Computed values

monoclinic ZrPt3Se8 (space group C2/m, #12), -1.5% axial strain in the [001] direction by PBE+D3(BJ) -> computed band gap 0.00 eV
monoclinic TiPdSi2 (space group P2_1/m, #11), (100) in-plane biaxial strain of -1.6% by DFT (PBE) -> computed band gap 0.00 eV
orthorhombic SnGe2N4 (space group Imma, #74), (001) in-plane biaxial strain of +1.5% by HSE06@PBE -> computed band gap 1.27 eV
monoclinic SiGe (space group C2/c, #15), under 2 GPa pressure by GW (G0W0@PBEsol) -> computed band gap 0.89 eV; vs measured: Si0.5Ge0.5 (alloy, amorphous): optical gap = 1.45 eV (film, hydrogenated a-Si,Ge:H, about 50 at.% Ge, glow discharge, Tauc plot)
trigonal InAlN2 (space group P3m1, #156), under 15 GPa pressure by HSE06@PBE -> computed band gap 2.32 eV; vs measured: Al0.5In0.5N (alloy, wurtzite, P63mc): optical gap = 2.56 eV (film, sputtered on sapphire, degenerate n-type 10^20-10^21 cm-3, Burstein-Moss shifted)
orthorhombic RuCr2MoN4 (space group Pmm2, #25) by DFT (r2SCAN) -> computed band gap 0.00 eV
monoclinic GeSi2N4 (space group Cc, #9), -0.8% axial strain in the [100] direction by HSE06@PBE -> computed band gap 4.73 eV
monoclinic Sc4O3S3 (space group P2/m, #10), under 16 GPa pressure by DFT (LDA) -> computed band gap 0.00 eV
TaWGe2Si2 (space group C2/m), +3% biaxial strain in the (010) plane by DFT (PBE) -> computed band gap 0.00 eV
rhombohedral Ba2OS (space group R-3m, #166), under biaxial strain of +2% in the (0001) plane, other dimensions fixed by HSE06@PBE -> computed band gap 3.16 eV
tetragonal CsKCdSe2 (space group P-4m2, #115) by HSE06@PBE -> computed band gap 1.77 eV
trigonal zinc germanium nitride (ZnGeN2) (space group P3m1, #156), using the ZnSiN2 cell parameters by HSEsol -> computed band gap 1.05 eV; vs measured: unstrained ZnGeN2 (orthorhombic, Pna21): band gap = 3.3 eV (direct)
tetragonal GaHf2NbO8 (space group I-4, #82) by HSE06@PBE -> computed band gap 5.07 eV
rhombohedral InAlO3 (space group R-3c, #167), using the YAlO3 cell parameters by hybrid DFT (HSE06) -> computed band gap 3.50 eV
trigonal Mo3ReS4Se4 (space group P3m1, #156), (0001) in-plane biaxial strain of -2.25% by r2SCAN+rVV10 -> computed band gap 0.00 eV
Pb4Sb2S5Te2 (space group R-3m) by hybrid DFT (HSE06) -> computed band gap 0.64 eV
tetragonal RbN2 (space group I4/mmm, #139), (100) in-plane biaxial strain of -1.5% by DFT (LDA) -> computed band gap 0.00 eV
wurtzite GaN (space group P63mc) by GW (G0W0@PBE) -> computed band gap 2.54 eV; vs measured: band gap = 3.44 eV (direct)
fluorite-type magnesium fluoride by r2SCAN+D3(BJ) -> computed band gap 7.46 eV; vs measured: MgF2 (P42/mnm): optical gap = 11.8 eV (single crystal)
hexagonal W3MoS8 (space group P-6m2, #187), (0001) in-plane biaxial strain of -3% by PBE0@PBE -> computed band gap 2.04 eV; vs measured: Mo0.25W0.75S2 (alloy, P63/mmc): band gap = 2.27 eV (1 layer, 300 K, scanning tunnelling spectroscopy)
tetragonal Li2FeCoO4 (space group I-4m2, #119) by DFT (PBEsol) -> computed band gap 0.00 eV
trigonal Ti3Nb3Al2C4 (space group P-3m1, #164), (10-10) in-plane biaxial strain of +3% by optB86b-vdW -> computed band gap 0.00 eV
PrB6 (space group Pm-3m) by DFT (PBEsol) (remark: not the ground state) -> computed band gap 0.00 eV
hexagonal manganese telluride (MnTe) (space group P6_3/mmc, #194), under 4 GPa pressure by revTPSS -> computed band gap 0.00 eV; vs measured: MnTe (NiAs type, P63/mmc) at ambient pressure: band gap = 1.3 eV (bulk crystal)
AlB2-type yttrium diboride by LAK -> computed band gap 0.00 eV; vs measured: band gap = 0 eV (metallic, no gap)
orthorhombic BaSrZr2O6 (space group Pmm2, #25) by DFT (PBEsol) -> computed band gap 3.24 eV
CuF (space group I4/mmm) by LAK -> computed band gap 0.00 eV
monoclinic lithium carbonate (Li2CO3) (space group C2/m, #12) by HSE06@PBE -> computed band gap 6.58 eV; vs measured: Li2CO3 (C2/c): optical gap = 7.5 eV (roughly, between 7.1 and 7.6 eV by the onset's assumed shape, at 295 K, by reflection electron energy loss spectroscopy)
wurtzite aluminum nitride, -1.2% axial strain in the [0001] direction by HSE06@PBE -> computed band gap 5.53 eV; vs measured: unstrained AlN (P63mc): band gap = 6.0 eV (direct)
Ta3Nb2C5 (space group C2/m), +2% uniaxial strain along [010], other dimensions held by DFT (r2SCAN) -> computed band gap 0.00 eV
MgZnO2 (space group R3m) by WC -> computed band gap 1.73 eV; vs measured: Mg0.5Zn0.5O (alloy): band gap = 4.5 eV (film)
MgZn7O8 (space group Pm), +0.8% uniaxial strain along [010] by HSE06+D4 -> computed band gap 2.65 eV